| Compound | Symmetry | Method | Result | observed |
|---|---|---|---|---|
| Hg$_{2}$SnS$_{4}$ | I$\bar{4}$ | r²SCAN | high-frequency dielectric constant 7.10; lowest Γ-point optical vibrational wavenumber 36 cm⁻¹; maximum phonon frequency ω$_{max}$ at Γ (with NAC) 354 cm⁻¹ | - |
| SrMgGe | Pnma | r²SCAN | high-frequency dielectric constant 16.07; lowest Γ-point optical vibrational wavenumber 82 cm⁻¹; maximum phonon frequency ω$_{max}$ at Γ (with NAC) 258 cm⁻¹ | - |
| GeOSe | Cmc2$_{1}$ | r²SCAN | high-frequency dielectric constant 4.84 | - |
| demicheleite-(Cl) (BiSCl) | Pnma | r²SCAN | high-frequency dielectric constant 8.08 | - |
| Pb$_{2}$PoSe | Fd$\bar{3}$m | r²SCAN | high-frequency dielectric constant 24.69 | - |
| monoclinic ScOF | P21/c | HSE06 | high-frequency dielectric constant 3.26; lowest Γ-point optical vibrational wavenumber 91 cm⁻¹; maximum phonon frequency ω$_{max}$ at Γ (with NAC) 738 cm⁻¹ | - |
| SrGa$_{2}$Sb$_{2}$O$_{7}$ | R32 | r²SCAN | high-frequency dielectric constant 3.44; lowest Γ-point optical vibrational wavenumber 36 cm⁻¹; maximum phonon frequency ω$_{max}$ at Γ (with NAC) 909 cm⁻¹ | - |
| BaAl$_{2}$O$_{4}$ | R3 | r²SCAN | high-frequency dielectric constant 2.75; lowest Γ-point optical vibrational wavenumber -48 cm⁻¹; maximum phonon frequency ω$_{max}$ at Γ (with NAC) 994 cm⁻¹ | - |
| LuOI | Pmmn | r²SCAN | high-frequency dielectric constant 3.93 | - |
| KSnAs | R3m | HSE06+D3 | high-frequency dielectric constant 8.48; lowest Γ-point optical vibrational wavenumber 94 cm⁻¹; maximum phonon frequency ω$_{max}$ at Γ (with NAC) 232 cm⁻¹ | - |
| NaAsF$_{6}$ | P312 | r²SCAN | high-frequency dielectric constant 1.86; lowest Γ-point optical vibrational wavenumber 71 cm⁻¹; maximum phonon frequency ω$_{max}$ at Γ (with NAC) 746 cm⁻¹ | - |
| cubic SrZrO$_{3}$ | Pm$\bar{3}$m | r²SCAN | high-frequency dielectric constant 4.20; wavenumber of the softest optical phonon -63 cm⁻¹; maximum phonon frequency ω$_{max}$ at Γ (with NAC) 768 cm⁻¹; maximum refractive index n over all polarization directions 2.05; largest principal Born effective charge of Zr 5.91 e | - |
| UGeV$_{2}$O$_{10}$ | C2/c | r²SCAN | high-frequency dielectric constant 5.29; lowest Γ-point optical vibrational wavenumber 72 cm⁻¹; maximum phonon frequency ω$_{max}$ at Γ (with NAC) 1039 cm⁻¹; mean polar phonon frequency 205 cm⁻¹ | - |
| AcNbO$_{4}$ | I4$_{1}$/a | r²SCAN | high-frequency dielectric constant 4.02; lowest Γ-point optical vibrational wavenumber 80 cm⁻¹; maximum phonon frequency ω$_{max}$ at Γ (with NAC) 822 cm⁻¹ | - |
| MgZn(SeCN)$_{4}$ | P$\bar{1}$ | r²SCAN | high-frequency dielectric constant 3.54; lowest Γ-point optical vibrational wavenumber -42 cm⁻¹; maximum phonon frequency ω$_{max}$ at Γ (with NAC) 2202 cm⁻¹ | - |
| Rb$_{2}$NaBN$_{2}$ | I4/mmm | r²SCAN | high-frequency dielectric constant 3.14; lowest Γ-point optical vibrational wavenumber 38 cm⁻¹; maximum phonon frequency ω$_{max}$ at Γ (with NAC) 1698 cm⁻¹; mean polar phonon frequency 50 cm⁻¹ | - |
| zinc blende LiF | - | r²SCAN | high-frequency dielectric constant 1.83; lowest Γ-point optical vibrational wavenumber 454 cm⁻¹; maximum phonon frequency ω$_{max}$ at Γ (with NAC) 681 cm⁻¹; mean polar phonon frequency 454 cm⁻¹ | LiF (Fm-3m): electronic permittivity 1.9 (from n squared) |
| nadorite (PbSbO$_{2}$Cl) | - | r²SCAN | high-frequency dielectric constant 5.19; wavenumber of the softest optical phonon 58 cm⁻¹; maximum phonon frequency ω$_{max}$ at Γ (with NAC) 602 cm⁻¹ | - |
| CaBiO$_{2}$I | Cmcm | HSE06 | high-frequency dielectric constant 4.56; lowest Γ-point optical vibrational wavenumber 47 cm⁻¹; maximum phonon frequency ω$_{max}$ at Γ (with NAC) 585 cm⁻¹ | - |
| NaAlF$_{4}$ | Cmcm | r²SCAN | high-frequency dielectric constant 1.84; wavenumber of the softest optical phonon 119 cm⁻¹; maximum phonon frequency ω$_{max}$ at Γ (with NAC) 795 cm⁻¹; 1/ε$_{∞}$ − 1/ε_0 0.379 | - |
| K2NbSbO6 | I4/mmm | r²SCAN | high-frequency dielectric constant 4.61; lowest Γ-point optical vibrational wavenumber 95 cm⁻¹; maximum phonon frequency ω$_{max}$ at Γ (with NAC) 864 cm⁻¹; mean polar phonon frequency 180 cm⁻¹ | - |
| defect chalcopyrite CdGa2S4 | I-4 | r²SCAN | high-frequency dielectric constant 5.43 | electronic permittivity 6.2 (along c, 300 K) |
| Mg2TaCu3P4 | P-42m | LDA | high-frequency dielectric constant 10.58; lowest Γ-point optical vibrational wavenumber 95 cm⁻¹; maximum phonon frequency ω$_{max}$ at Γ (with NAC) 417 cm⁻¹ | - |
| Na2MgSnS4 | I-42m | r²SCAN | high-frequency dielectric constant 3.72; lowest Γ-point optical vibrational wavenumber 82 cm⁻¹; maximum phonon frequency ω$_{max}$ at Γ (with NAC) 391 cm⁻¹ | - |
| CdBeSiO$_{4}$ | I$\bar{4}$ | r²SCAN | high-frequency dielectric constant 3.08; lowest Γ-point optical vibrational wavenumber 115 cm⁻¹; maximum phonon frequency ω$_{max}$ at Γ (with NAC) 1055 cm⁻¹ | - |
| TiO(C$_{2}$O$_{4}$) | Imm2 | r²SCAN | high-frequency dielectric constant 3.28 | - |
| delta-BiB$_{3}$O$_{6}$ | - | r²SCAN | high-frequency dielectric constant 4.15; lowest Γ-point optical vibrational wavenumber 47 cm⁻¹; maximum phonon frequency ω$_{max}$ at Γ (with NAC) 1331 cm⁻¹; mean polar phonon frequency 107 cm⁻¹ | BiB3O6 (monoclinic, C2): electronic permittivity 2.9 (single crystal, along b, 300 K, polarized IR reflectivity) |
| NaBeP | C2/m | HSE06 | high-frequency dielectric constant 5.87; lowest Γ-point optical vibrational wavenumber 53 cm⁻¹; maximum phonon frequency ω$_{max}$ at Γ (with NAC) 749 cm⁻¹ | - |
| Mg$_{2}$PbP$_{2}$ | P$\bar{3}$m1 | r²SCAN | high-frequency dielectric constant 12.94 | - |
| Cs$_{2}$Hf(BO$_{3}$)$_{2}$ | R$\bar{3}$m | r²SCAN | high-frequency dielectric constant 3.14 | - |
| AgI | P$\bar{6}$m2 | r²SCAN | high-frequency dielectric constant 6.12 | AgI (zincblende, F-43m): electronic permittivity 4.9 |
| RbBr3 | Cmcm | r²SCAN | high-frequency dielectric constant 3.95 | - |